Calculations on orthorhombic La$_{2}$O$_{3}$ in Pnma (+1% biaxial strain parallel to (100)) with r2SCAN yield a conduction-band effective mass of 0.83 m₀.
With r²SCAN+D3(BJ), we obtain for monoclinic C$_{2}$H$_{4}$O$_{2}$SSe in Pc (P = 4.5 GPa) (remark: without LO-TO splitting) a highest Γ-point phonon frequency of 3245 cm-1.
With MACE-MPA-0 (machine-learned potential), we obtain for Ca5MnSe6 in C2/m a lowest zone-centre optic mode frequency (negative when imaginary) of 54.04 cm-1.
With PBEsol, we obtain for hexagonal SrAg$_{3}$Ga$_{2}$ in P6/mmm a lowest zone-centre optic mode frequency (negative when imaginary) of 60.28 cm-1.
With HSE12, we obtain for HfAgZn2 in Fm-3m (on the lattice of LaAgZn2) a computed band gap of 0.00 eV.
With HSEsol, we obtain for tetragonal Cs$_{4}$RbLiO$_{2}$Se in P4/mmm a computed lowest direct bandgap of 1.899 eV.
With WC, we obtain for rhombohedral Zr$_{2}$IrRu$_{3}$ in R$\bar{3}$m (remark: doubtful: the average over energy may be far from the value at the Fermi level itself, and can even change the other way) an electronic density of states near the Fermi level (within about 0.2 eV) of 1.131 states/eV per atom.
With HSE06, we obtain for monoclinic MgSn$_{2}$I$_{6}$ in C2/m (lattice fixed to that of MgGe$_{2}$I$_{6}$) a computed band gap of 2.39 eV.
With PBEsol, we obtain for cubic Y$_{2}$MnS$_{4}$ in Fd$\bar{3}$m a lowest zone-centre optic mode frequency (negative when imaginary) of 51.32 cm-1.
Calculations on rhombohedral Pt$_{2}$NiAl$_{4}$ in R$\bar{3}$m with HSE06 yield a computed band gap of 0.00 eV.
Calculations on rhombohedral Al$_{7}$PAs$_{6}$ in R3m (+1% biaxial strain parallel to (0001)) with r2SCAN yield a V/N of 22.8 Å3/atom.
When AgBiSe2 (P-3m1) is measured, the band gap is 0.6 eV (at an unstated temperature). Calculations on rhombohedral AgBiSe$_{2}$ in R3m with r²SCAN+D3(BJ) yield a computed band gap of 1.41 eV.
With r2SCAN, we obtain for ZnFeCr3AlSe8 in R3m (remark: not the ground state) a formation enthalpy of -0.79 eV per atom.
Calculations on Fe10CoPd in C2/m (-2% uniaxial strain along [010]) with PBEsol yield an electronic density of states near the Fermi level (within about 0.4 eV) of 0.867 states/eV per atom, a spin polarization around the Fermi energy of -5.50 %, a maximum site-projected spin moment of 2.697 μB, an energy difference ΔE with respect to the unstrained lattice of 2.418 meV atom⁻¹ and an axial stress under uniaxial loading (tensile positive) of -3.433 GPa.
With SevenNet-l3i5+D3(BJ) (machine-learned potential), we obtain for rhombohedral Bi$_{2}$SbGaS$_{6}$ in R3m (P = 1.5 GPa) a V/N of 22.1 Å3/atom.
Calculations on cubic Cs$_{2}$LiYI$_{6}$ in Fm$\bar{3}$m (+2% [110] uniaxial strain) with HSE06 yield a density ρ of 4.249 g/cc, an average distance from each atom to its closest neighbor of 3.243 Å, a smallest first-neighbour distance of yttrium of 3.009 Å, a maximum distance from Y to its first-shell neighbors of 3.017 Å and an average strain perpendicular to the loading direction of -0.541 %.
With PBEsol, we obtain for tetragonal Sc$_{3}$CoPt$_{2}$ in P4/mmm (-0.75% biaxial strain parallel to (001)) (remark: doubtful) a total magnetic moment per atom of 0.08 Bohr magnetons per atom.
Calculations on rhombohedral Sn$_{7}$SSe$_{5}$Te in R3m with PBEsol yield a formation enthalpy of -0.42 eV per atom.
Calculations on V2Pd in Cmmm with PET-OMAD-S (machine-learned potential) yield a bulk modulus K of 196 GPa.
Calculations on LiLa2RuO6 in P21/c (+2.4% biaxial strain in the (001) plane) with HSE06 yield a computed band gap of 2.29 eV.
Calculations on Pb7SSe4Te2 in R-3m (+1.6% uniaxial strain along [11-20]) with HSE06 yield a computed lowest direct bandgap of 0.922 eV.
With r2SCAN, we obtain for tetragonal ZrNi$_{2}$As$_{2}$ in I4/mmm a unit-cell parameter a of 3.699 Å, a lattice parameter c of 10.96 Å, a density ρ of 7.937 g/cc and an average distance from each atom to its closest neighbor of 2.444 Å.
Calculations on tetragonal Ba$_{6}$MgAu in I4/mmm with r2SCAN yield a formation enthalpy of -0.17 eV per atom.
With SevenNet-0+D3(BJ) (machine-learned potential), we obtain for orthorhombic HfPtO$_{4}$ in Cmmm (initialized in the P2/m phase) a ΔE relative to I41md of 9.71 meV atom⁻¹.
Calculations on tetragonal Tl$_{2}$MnGeTe$_{4}$ in I$\bar{4}$2m with PBEsol yield a bulk modulus K of 25 GPa.
In the lab, KSnSb (P63mc) shows a volume of 35.89 Å³/atom (diffraction). With r2SCAN, we obtain for hexagonal KSnSb in P6$_{3}$mc a V/N of 36.9 Å3/atom.
Calculations on trigonal MoNb$_{2}$Se$_{3}$Te$_{3}$ in P3m1 with HSE06 yield an electronic density of states near the Fermi level (within about 0.2 eV) of 0.412 states/eV per atom.
With PET-OMat-S (machine-learned potential), we obtain for monoclinic Cd$_{2}$HgS$_{2}$Te in Cm a V/N of 29.5 Å3/atom.
Calculations on orthorhombic Ti$_{5}$Pt in Cmmm with r2SCAN yield a formation enthalpy of -0.38 eV per atom.
With r2SCAN, we obtain for tetragonal MgPd$_{5}$AlGa in I4mm a formation enthalpy of -0.72 eV per atom.
In the lab, GeSe (Pnma) shows a volume of 22.91 Å³/atom (diffraction). With PET-MAD-S 1.6 (machine-learned potential), we obtain for cubic GeSe in Pm$\bar{3}$m a V/N of 21.0 Å3/atom.
With GFN1-xTB (tight binding), we obtain for Pd8Al in I4/mmm (at 3 GPa) a V/N of 15.1 Å3/atom.